1. Al$_{4}$Zr$_{5}$ [P6$_{3}$/mcm], (30$\bar{3}$4) facet: r2SCAN surface formation energy 1.84 J/m^2
2. SrMg3Ag2 [P6/mmm]: r2SCAN, from the optical spectrum Drude plasma frequency 5.92 eV
3. Ti$_{2}$Tl$_{2}$O$_{7}$ [P4$_{3}$2$_{1}$2]: r2SCAN crystallographic density D$_{x}$ 7.76 g/cm3, formation energy ΔE$_{cp}$ relative to the most competing phases 57 meV per atom, cohesive energy 5.16 eV atom⁻¹
4. LaTaO$_{4}$ (lanthanum tantalate) [P2$_{1}$/c]: HSE06 calculated electronic band gap 5.56 eV
5. Nb$_{2}$TaB$_{3}$O$_{12}$ [I4$_{1}$/amd]: r2SCAN bulk modulus 286 GPa
6. Fe$_{6}$Ti$_{6}$H [P4/mmm], double counting: fixed, bands: r2scan, kelvin: 600: r2SCAN+DMFT at 600 K with a fixed double counting (remark: with mostly assumed scattering) electronic thermal conductivity κ$_{e}$ in the paramagnetic state at 600 K from DMFT 19.8 W/(m K)
7. Mn2CrO6 [P42/mnm]: r2SCAN+U formation energy from the elements -1.90 eV atom⁻¹
8. monoclinic barium bismuthate [C2/m], (11$\bar{2}$) facet: r2SCAN surface formation energy 0.63 J/m^2
9. Re$_{4}$CaB$_{4}$ [P4$_{2}$/n]: Meep, on r2SCAN dense-line contrast of the mask 95.5 %, best focus (BF) difference between two pitches on the photomask 5.7 nm
10. Co$_{6}$Mn$_{2}$Zr$_{3}$GeSb$_{4}$ [R3m]: r2SCAN shear modulus G 78 GPa, Young's modulus E 197 GPa
11. InMg$_{2}$AgSe$_{4}$ [Cm]: HSE06 calculated min. direct gap 1.16 eV
12. Be$_{2}$Ge$_{3}$O$_{8}$ [Pmn2$_{1}$]: r2SCAN formation energy from the elements -2.14 eV atom⁻¹
13. Hf$_{2}$O [P$\bar{3}$m1]: r2SCAN formation energy from the elements -1.85 eV atom⁻¹
14. Sc$_{4}$N$_{3}$ [C2/m], spin-orbit: if heavy: phonons alone in r2SCAN, at 300 K phonon-limited electrical resistivity at room temperature (r2SCAN, including any spin-orbit correction) 19.85 μΩ·cm, r2SCAN electron mean free path at room temperature, including any spin-orbit correction 10.4 nm
15. AgSi$_{2}$BP$_{4}$ [I$\bar{4}$2m]: r2SCAN bulk modulus 113 GPa
16. Zr$_{2}$AsTe$_{2}$ [R$\bar{3}$m], spin-orbit: if heavy: Eliashberg theory (on r2SCAN's linear response, with PBEsol's spin-orbit correction) T$_{c}$ (isotropic Migdal–Eliashberg) 0.2 K, superconducting transition temperature from anisotropic Eliashberg theory in r2SCAN, including any correction for spin-orbit coupling 0.2 K, total EPC strength 0.39, Allen-Dynes logarithmic average frequency ω$_{ln}$ (r2SCAN, any SOC correction included) 15.0 meV, linear specific heat coefficient γ$_{el}$ (r2SCAN, incl. any SOC correction) 5.45 mJ/(mol K²), intrinsic London penetration depth from r²SCAN, with any correction for spin-orbit coupling 69 nm
17. MgBa$_{3}$GeN$_{4}$ [Pnna]: r2SCAN bulk modulus 71 GPa
18. delafossite copper indium oxide: r2SCAN electronic dielectric permittivity ε$_{el}$ (r2SCAN meta-GGA) 4.99
19. Hf2TiRhIr2BiSb2 [I-4m2]: Meep, on r2SCAN with the gap of HSE06 WGP ER (λ = 365 nm) 57.8 dB, pass-axis transmittance of the wire grid at 365 nm 58 %
20. BeAl2GeN4 [Pmn21], temperature: 300, grain: 20: r2SCAN highest principal lattice thermal conductivity (LTC) at room temperature from an r2SCAN phonon BTE calculation 78.90 W/(m K), isotope-pure κ$_{ph}$ at room temperature, averaged over directions (BTE, r2SCAN) 84.62 W/(m K), relative weight of four-phonon processes in the scattering of heat-conducting phonons at room temperature (r2SCAN Boltzmann transport) 1.4 %, phonon mean free path at 50% cumulative lattice thermal conductivity at room temperature (BTE, r2SCAN) 309.8 nm, lattice thermal conductivity along the a axis at room temperature from the Boltzmann transport equation with r2SCAN 78.90 W/(m K), phonon thermal conductivity along b at room temperature from r²SCAN Boltzmann transport calculations 74.84 W/(m K)
21. beta-FeB$_{4}$O$_{7}$: Boltzmann equation in r2SCAN+U (remark: without scattering by spins) r2SCAN+U Boltzmann-transport phonon thermal conductivity anisotropy factor (highest/lowest direction) at room temperature 1.36, r2SCAN+U BTE phonon thermal conductivity κ$_{ph}$ in the direction of poorest heat conduction at room temperature 9.49 W/(m K), mean phonon thermal conductivity κ$_{ph}$ at room temperature calculated using r2SCAN with a Hubbard U correction 10.9 W/(m K)
22. Sn$_{4}$Sr$_{12}$OS$_{15}$ [I$\bar{4}$3m]: r2SCAN formation energy from the elements -1.97 eV atom⁻¹
23. CuAlTe2 [I-42d]: PBEsol, with HSE06's band energies weighted mobility of holes 130 cm2/V·s, ab-plane hole mobility μ$_{h}$ for tetragonal, trigonal or hexagonal symmetry 370 cm2/V·s
24. Sn$_{2}$TiO$_{4}$ [P4$_{2}$/mbc]: r2SCAN+rVV10 net magnetization 0.00 μB/atom
25. Ti2NbWC4 [No. 194]: r2SCAN shear modulus G 207 GPa, Young's modulus E 506 GPa
26. ScAgTe$_{2}$ [C2/m]: strained cells' levels (r2SCAN, without spin-orbit coupling) electron deformation potential 1.2 eV
27. Lu$_{4}$Ba$_{3}$O$_{9}$ [R32]: r2SCAN with independent particles and HSE06's gap, where absorption reaches 1 per μm optical absorption edge taken at α = 1 μm⁻¹ 4.79 eV
28. BaHfS3 [Pnma], (100) surface: r2SCAN+rVV10 valence band maximum below the vacuum level 6.15 eV
29. Zn3BeSi4N8 [P21]: HSE06 calculated electronic band gap 5.26 eV
30. KTlGa2Te4 [I422], temperature: 300: Boltzmann equation in PET-MAD, on a structure that the potential relaxed and DFT didn't phonon ⟨Γ/ω⟩ at room temperature (MLIP, BTE) 10.36 %
31. K2SnTe3 [Cmcm]: r2SCAN net magnetization 0.00 μB/atom
32. Al$_{2}$SiO$_{5}$ [C2/c]: HSE06 calculated electronic band gap 8.00 eV; vs measured: Al2SiO5 (Pnma): band gap 9.1 eV (single crystal, XPS valence edge plus core-level electron energy loss onset)